First-principles data

With HSE, we obtain for InLa₂O₂ (I4/mmm) (-0.8% biaxial strain parallel to (001)) a density of states within about 0.2 eV of the Fermi level of 0.498 states/eV per atom, an energy relative to the unstrained cell of 1.014 meV/atom and a mean in-plane stress, positive in tension of -0.932 GPa. With GGA-PBEsol, we obtain for rock salt sodium fluoride (Fm3̄m) (+1.6% biaxial strain parallel to (001)) (remark: without LO-TO splitting) a highest zone-center phonon of 262 cm-1. When unstrained NaF (Fm-3m) is measured, the highest zone-centre phonon is 250.5 cm⁻¹. With HSE, we obtain for CuLi₃Cl₄ (R3m) a formation energy of -1.6 eV/atom. With r²SCAN+SOC, we obtain for φ-AgIn2 (I4/mcm) (-0.75% uniaxial strain along [001]) a density of states within about 0.2 eV of the Fermi level of 0.383 states/eV per atom. Calculations on nickel tantalate (Cmmm) with rMS-RPBEl (remark: not the ground state; doubtful: it includes the strain energy of another functional's geometry) yield a formation energy of -2.2 eV/atom. Calculations on AlGaCdSe₃Te (P1) with GGA-PBEsol yield a formation energy of -0.6 eV/atom. With r²SCAN+D3(BJ), we obtain for C₂₂H₁₈N₄O₆S₂ (P2₁/c) a volume of 10 Å³/atom. In the lab, it shows a volume of 9.99 Å³/atom (123 K, diffraction). With GGA-PBEsol, we obtain for TaCaO₃ (I4/mcm) a density of states within about 0.4 eV of the Fermi level of 0.301 states/eV per atom. With r²SCAN, we obtain for Hf₃Te₂Se (R32) a bulk modulus of 116 GPa. With PET-OMat-S (machine-learned potential), we obtain for triniobium aluminide (P4/mmm) a volume of 18 Å³/atom. Calculations on Hf2Ir2Co2InGa (P-4m2) with PBEsol+DMFT yield a largest lasting moment of a d shell in the paramagnet of 0.787 μB, a largest instantaneous moment of a d shell of 1.546 μB and a mass enhancement of the quasiparticles of 2.450. Calculations on TaP (P-6m2) with mBEEF yield a density of states within about 0.2 eV of the Fermi level of 0.152 states/eV per atom, a mean Fermi velocity of 3.892 10⁵ m/s and an energy relative to the I41md structure of 5.93 meV/atom. Calculations on PtZr₂HfTe₈ (P2/m) with rev-vdW-DF2 yield a volume of 29 Å³/atom. With GGA-PBEsol, we obtain for Zn₂Cs₂AsP (P6̄m2) an onset of strong absorption (10 per μm) of 1.480 eV, a reflectance at 589 nm of 33.51 %, a refractive index at 589 nm of 3.407, an extinction coefficient at 589 nm of 1.037, a refractive index at 193 nm of 1.383 and an extinction coefficient at 193 nm of 1.669. With r²SCAN, we obtain for FeCuLuBaO₅ (P4mm) (under uniaxial strain of -0.75% in the [110] direction) (remark: not the ground state) a density of states within about 0.2 eV of the Fermi level of 0.110 states/eV per atom, a spin polarisation near the Fermi level of 32.42 %, a largest spin moment on one atom of 3.995 μB, an energy relative to the unstrained cell of 0.721 meV/atom and a uniaxial stress, positive in tension of -2.201 GPa. With PET-OMat-S (machine-learned potential), we obtain for Hg₃SeTe₂ (I4̄m2) (remark: without LO-TO splitting) a highest zone-center phonon of 138 cm-1. With r²SCAN, we obtain for aluminium selenide (Pna2₁) (under uniaxial strain of +0.8% in the [100] direction) (remark: doubtful) an electron effective mass of 0.17 m_e. Calculations on ZrFe2Sn (Fm-3m) with HSE yield a calculated smallest direct gap of 1.726 eV. With r²SCAN, we obtain for ZrSi3C4 (Amm2) an elastic Debye temperature of 707.2 K. With HSE, we obtain for tetragonal CoLa₂O₄ (I4/mmm) (remark: doubtful: the run may have ended in a false, metastable or unconverged electronic or spin state) a magnetic moment of 0.1 μB/atom. With OFR2, we obtain for zinc blende cadmium selenide (under uniaxial strain of +2.25% in the [111] direction) a volume of 28 Å³/atom. Experimentally, unstrained CdSe (P63mc) has a volume of 28.05 Å³/atom (diffraction). Calculations on AlRbS₂ (C2/c) with r²SCAN yield a calculated smallest direct gap of 3.962 eV. Calculations on CoIrSc₄ (P4/mmm) with GGA-PBEsol (remark: without LO-TO splitting) yield a highest zone-center phonon of 265 cm-1. With TM, we obtain for Y₃Sc₄Te (Cmmm) (remark: doubtful: it includes the strain energy of another functional's geometry) a formation energy of 0.1 eV/atom.